Simulation summary

Compound & Space group & Functional & Result & experiment \\
\hline
Ca2Pd5P2 & P4/mmm & r²SCAN & Pd 4d PDOS per atom integrated over occupied states 9.4; centroid of the occupied Pd 4d PDOS (E_F = 0) -3.08 eV; P 3p PDOS per atom integrated over occupied states 3.8; centroid of the occupied P 3p PDOS (E_F = 0) -4.61 eV & - \\
zinc silicate phase III & - & r2SCAN+SOC & spin splitting ΔE_VB 0.00 meV; valence-band spin-splitting strength α_v 0.00 eV Å; spin-orbit-induced spin splitting in the conduction band 0.00 meV; spin-splitting coefficient α_CB 0.00 eV Å & - \\
CaCTeO5 & Pbca & r²SCAN & principal component of the electric field gradient at the tellurium site -58.8 ×10²¹ V/m²; asymmetry parameter of the electric field gradient at Te 0.48 & - \\
berlinite (aluminum phosphate) & P3121 & r²SCAN & C11 68.2 GPa; C12 10.7 GPa; C13 13.3 GPa; C33 89.4 GPa; C44 44.0 GPa; C14 13.1 GPa & C11 64 GPa (experiment quoted from Chang), C12 9.3 GPa (berlinite, single crystal), C13 13.1 GPa (berlinite, single crystal), C33 85.8 GPa (berlinite, single crystal), C44 43 GPa (berlinite, single crystal) \\
Hf3VC2As2 & P3m1 & r²SCAN & principal component of the electric field gradient at the vanadium site -1.21 ×10²¹ V/m²; asymmetry parameter of the electric field gradient at V 0.50; abs(C_Q) for V 1.52 MHz; V NQR frequency ν_NQR (highest line) 0.318 MHz & - \\
Sc8CoCu2 & C2/m & r²SCAN & log-log slope of magnetic moment versus volume 2.16; bulk modulus (K) 71.1 GPa & - \\
Na3AlBr6 & Cmc21 & HSE06 & theoretical lowest direct bandgap 4.35 eV; theoretical E_g (with SOC) 4.31 eV & - \\
La10S19 & P42/n & r²SCAN & hole effective mass m_h* in the (001) plane 1.4 mₑ & - \\